First-principles data

Crystal; Symmetry; Case; Theory; Atomic volume [A^3/atom]; experiment
palladium diselenide; P2_1/c, no. 14; (010)-plane biaxial strain: -2%; r2SCAN+rVV10; 21.3; unstrained PdSe2 (Pbca): volume 21.20 Å³/atom (diffraction)